Simulation summary

Task: estimate the DFT (r2SCAN) result for CsCl-type TmCd.
Answer: net magnetic moment μ 0.77 μB/atom

Task: estimate the MACE-MPA-0 (machine-learned potential) result for Co2CrFe3O8 (space group R-3m) (-1.5% (0001) biaxial strain).
Answer: strain-induced change in total energy 4.485 meV per atom and average in-plane stress (tensile positive) -4.248 GPa

Q: What does CHGNet 0.3.0+D3(BJ) (machine-learned potential) give for HfSnO4 (space group Cmmm)?
A: The wavenumber of the lowest-lying optical phonon at the Brillouin zone centre (negative if imaginary) is 93.00 1/cm.

In the lab, unstrained MgSiN2 (Pna21) shows a band gap of 5.6 eV (X-ray emission and absorption).
Q: What does HSE06@PBE give for chalcopyrite MgSiN2 (-2.4% (001) biaxial strain)?
A: The calculated energy band gap is 4.75 eV.

Task: estimate the RPBE result for Ti2SiGe (space group C2/m) (-3.6% (010) biaxial strain).
Answer: near-Fermi-level density of states (DOS, window half-width ≈ 0.2 eV) 0.476 states/eV per atom

Q: What does DFT (PBEsol) give for CsRbW4S12 (space group F-43m)?
A: The near-Fermi-level density of states (DOS, window half-width ≈ 0.4 eV) is 0.478 states/eV per atom.

Q: What does DFT (PBEsol) give for GaAlB3N5 (space group R3m) (-1.5% (11-20) biaxial strain)?
A: The c is 34.05 Å, the mass density is 4.318 g/cm^3, the average distance from each atom to its closest neighbor is 1.607 Å, the shortest Ga nearest-neighbour distance is 1.817 Å, the maximum first-shell Ga–neighbour separation r_max is 1.868 Å and the strain along the (11-20) plane normal is 0.865 %.

Q: What does DFT (r2SCAN) give for wurtzite AlN (space group P63mc) (-4.5% uniaxial strain along [11-20]) (remark: doubtful: it includes the strain energy of another functional's geometry)?
A: The strain-induced change in total energy is 17.25 meV per atom.

Task: estimate the PBE+D3(BJ) result for TaSnTe4 (space group P2/m).
Answer: ⟨d_NN⟩ (Te site, 3-fold coordination) 2.898 Å

Q: What does DFT (PBEsol) give for In2PAs (space group P3m1) (P3m1-type order, 17% pairs of dissimilar atoms)?
A: The volume per atom is 26.7 Å³ per atom.

Q: What does MACE-MPA-0+D3(BJ) (machine-learned potential) give for LuGa2AlO6 (space group R3) (remark: without LO-TO splitting)?
A: The top zone-centre optical mode is 685 1/cm.

Task: estimate the optB88-vdW result for GeSiC2 (space group R3m).
Answer: calculated energy band gap 1.65 eV

When HfSiO4 (I41/amd) is measured, the highest zone-centre phonon is 1018 cm⁻¹ (Raman spectroscopy).
Task: estimate the DFT (PBE) result for HfSiO4 (space group Cmmm) (remark: without LO-TO splitting).
Answer: top zone-centre optical mode 831 1/cm

Q: What does DFT (PBEsol) give for Pb2TiZrO6 (space group P4/mmm) (cell parameters taken from Pb2HfZrO6)?
A: The calculated minimum vertical band gap is 2.179 eV.

Task: estimate the DFT (PBE) result for ZrTiAs2 (space group P-6m2) (P-6m2-type order, 27% pairs of dissimilar atoms).
Answer: near-Fermi-level density of states (DOS, window half-width ≈ 0.4 eV) 0.424 states/eV per atom

Task: estimate the DFT (PBE) result for MnPtCuNi5 (space group Pmmm).
Answer: calculated energy band gap 0.00 eV

Task: estimate the DFT (LDA) result for Sn2GeSi (space group Cm) (-0.8% uniaxial strain along [100]).
Answer: near-Fermi-level density of states (DOS, window half-width ≈ 0.4 eV) 0.067 states/eV per atom

Q: What does DFT (PBE) give for Au2CuSn3 (space group P63/mmc) (remark: doubtful: it includes the strain energy of another functional's geometry)?
A: The enthalpy of formation is -0.08 eV per atom.

Task: estimate the DFT (PBEsol) result for BiSc2Ga3N6 (space group P3m1).
Answer: calculated minimum vertical band gap 1.571 eV

Q: What does DFT (PBE) give for Ca3MnAl2Si3 (space group P63/mmc)?
A: The volume per atom is 22.2 Å³ per atom.

Task: estimate the DFT (PBE) result for W2SiGeO8 (space group Pm).
Answer: mass density 8.157 g/cm^3, average distance from each atom to its closest neighbor 1.873 Å, cell parameter a 4.685 Å, b lattice parameter 2.749 Å, c 9.426 Å and angle β between the conventional lattice vectors a and c 90.32 °

Q: What does PBEsol+D3(BJ) give for β-GaSe (space group P63/mmc) (+1.6% biaxial strain in the (0001) plane)?
A: The strain-induced change in total energy is 4.313 meV per atom and the average in-plane stress (tensile positive) is 1.838 GPa.

When Ge (diamond, Fd-3m) is measured, the Debye temperature is 370 K (0 K).
Task: estimate the GFN1-xTB (tight binding) result for Ge-III.
Answer: Debye temperature from elastic constants 310.7 K

Task: estimate the DFT (PBE) result for Pb2SSe (space group R-3m) (at 2 GPa).
Answer: cell parameter a 4.267 Å, c 20.90 Å, mass density 7.942 g/cm^3 and average distance from each atom to its closest neighbor 2.998 Å

In experiments on unstrained AlAs (zinc blende, F-43m), the highest zone-centre phonon is 363 cm⁻¹ (Raman).
Task: estimate the DFT (PBEsol) result for cubic AlAs (-1% (001) biaxial strain) (remark: without LO-TO splitting).
Answer: top zone-centre optical mode 358 1/cm

Task: estimate the DFT (PBEsol) result for a two-dimensional (2D) nanosheet of TaRhTe4.
Answer: cell parameter a 3.711 Å, b lattice parameter 12.41 Å, average distance from each atom to its closest neighbor 2.677 Å and geometric thickness (center to center of the outermost atoms) 3.990 Å

Q: What does EAM (force field) give for FePtPdNi (space group Pmmm) (-2.4% (001) biaxial strain)?
A: The volume per atom is 12.6 Å³ per atom.

As measured, unstrained LiO (hexagonal, P63/mmc) has a density of 2.363 g/cm³. As measured, unstrained LiO (P63/mmc) has a = 3.183, c = 7.726 Å (diffraction).
Task: estimate the DFT (PBEsol) result for hexagonal LiO (space group P63/mmc) (uniaxial [11-20] strain of +0.5%).
Answer: cell parameter a 3.125 Å, c 7.557 Å, mass density 2.376 g/cm^3, average distance from each atom to its closest neighbor 1.786 Å, shortest O nearest-neighbour distance 1.531 Å and maximum first-shell O–neighbour separation r_max 1.531 Å

Q: What does DFT (r2SCAN) give for WTi3Si4 (space group Pmm2) (uniaxial [001] strain of -1%)?
A: The strain-induced change in total energy is 0.708 meV per atom and the σ_uniaxial (tensile > 0) is -1.192 GPa.

Q: What does HSE06@PBE give for Hf3Ge3N8 (space group P-6)?
A: The calculated energy band gap is 2.87 eV.

Task: estimate the DFT (PBEsol) result for a sheet of CdI2 (+1.5% biaxial strain in its plane).
Answer: electron affinity (EA) 3.90 eV

Q: What does DFT (PBE) give for CdPbSSe (space group R3m) (+1.5% biaxial strain in the (11-20) plane, other dimensions held)?
A: The CBM effective mass is 0.22 m_0.